Task: estimate the DFT (PBEsol) result for FeAsCl (space group Pmn21).
Answer: ΔHf -0.4 eV per atom

Task: estimate the DFT (PBE) result for ZrTi4N5 (space group C2/m).
Answer: DOS near EF (about ±0.2 eV) 0.409 states/eV per atom

Task: estimate the DFT-LDA result for YNbCoAu (space group Amm2) (uniaxial strain ε = +1.5% along [001]).
Answer: calculated electronic band gap 0.0 eV

Q: What does DFT (PBE) give for Ge5Sn7 (space group P3m1)?
A: The lowest zone-center optical phonon frequency (negative if imaginary) is 25.60 cm⁻¹.

Task: estimate the DFT (PBEsol) result for Ga5YN6 (space group Cm).
Answer: harmonic mean of the directional hole effective masses 1.408 m_0

Task: estimate the vdW-DF-cx result for Li2ZnO2 (space group P21/c).
Answer: electron effective mass m* 0.47 m_0

Task: estimate the r2SCAN meta-GGA result for WNbCN (space group R3m).
Answer: DOS near EF (about ±0.2 eV) 0.334 states/eV per atom and average vF 6.375 10⁵ m/s

Task: estimate the revPBE+D3(BJ) result for BaSr3Si4N8 (space group Cm).
Answer: harmonic mean of the directional hole effective masses 0.824 m_0

Q: What does DFT (PBEsol) give for Sn2SeTe (space group P4/mmm) ((100)-plane biaxial strain: +0.75%)?
A: The average volume per atom is 29 A^3/atom.

Task: estimate the EAM (force field) result for NiCu2Al (space group Cmmm) (+3% biaxial strain in the (010) plane, other dimensions held) (remark: doubtful: it relaxed to a cell whose proportions differ from the given one's by over 8%).
Answer: strain energy 11.67 meV/atom and average of the two in-plane principal stresses (tension taken as positive) 4.781 GPa

Q: What does PET-OMAD-S (machine-learned potential) give for TaNb2C3 (space group Immm)?
A: The lowest zone-center optical phonon frequency (negative if imaginary) is 101.4 cm⁻¹.

Task: estimate the r2SCAN meta-GGA result for nickel monoselenide (space group P42/mmc) (uniaxial strain ε = -3% along [001]) (remark: doubtful: the average over energy may be far from the value at the Fermi level itself, and can even change the other way).
Answer: DOS near EF (about ±0.2 eV) 0.212 states/eV per atom

Task: estimate the HSE06 hybrid DFT result for LaAl2BO6 (space group R32).
Answer: calculated electronic band gap 4.5 eV

Q: What does DFT (PBEsol) give for Sr2RuSnO6 (space group I4/m) (+1% uniaxial strain along [001], other dimensions held)?
A: The DOS near EF (about ±0.2 eV) is 0.501 states/eV per atom, the spin polarization near the Fermi level is -99.66 %, the largest local spin magnetic moment μ_spin is 1.061 μ_B, the strain energy is 1.258 meV/atom and the uniaxial stress (+ tensile, − compressive) is 2.951 GPa.

Q: What does DFT (PBE) give for CuAu-ordered Ga2AsSb (space group P-4m2) ([001] axis strained by +1%, remaining dimensions unchanged)?
A: The strain energy is 0.680 meV/atom and the uniaxial stress (+ tensile, − compressive) is 0.831 GPa.

Task: estimate the PET-OMAD-S (machine-learned potential) result for Cu2NI (space group C2).
Answer: average volume per atom 19 A^3/atom

Task: estimate the MACE-MPA-0 (machine-learned potential) result for Li4CaZnSn2 (space group R-3m).
Answer: ΔHf -0.4 eV per atom

Task: estimate the PBEsol+U result for GdPt4In (space group F-43m).
Answer: DOS near EF (about ±0.2 eV) 0.550 states/eV per atom, spin polarization near the Fermi level 6.57 % and largest local spin magnetic moment μ_spin 6.893 μ_B

Task: estimate the r2SCAN meta-GGA result for Na4Ag4SeSTe2 (space group I4mm) ((001)-plane biaxial strain: +3.6%).
Answer: relative change in the (001) interplanar spacing -3.197 %

Task: estimate the DFT (PBE) result for Mg3Cu3As4 (space group P-43m) (+3% biaxial strain in (001), no Poisson relaxation).
Answer: DOS near EF (about ±0.2 eV) 0.534 states/eV per atom, strain energy 14.09 meV/atom and average of the two in-plane principal stresses (tension taken as positive) 3.579 GPa

Task: estimate the DFT (PBEsol) result for MgHgSeTe (space group P3m1) (constrained to the CdHgSeTe lattice).
Answer: mean nearest-neighbor separation 2.671 Å and average Mg-site bond length (4 nearest neighbors) 2.729 Å

Task: estimate the PBE0 result for PbSrHf2O6 (space group I-42m).
Answer: calculated lowest direct band-gap energy E_dir 5.380 eV

Q: What does PET-OMat-S (machine-learned potential) give for EuCo2Al9 (space group P6/mmm)?
A: The average volume per atom is 17 A^3/atom.
In the lab, EuCo2Al9 (P6/mmm) shows a volume of 17.40 Å³/atom (293 K, diffraction).

Q: What does DFT (PBEsol) give for Sc (space group R-3m)?
A: The average volume per atom is 24 A^3/atom.
Experimentally, Sc (P63/mmc) has a volume of 25.00 Å³/atom (diffraction).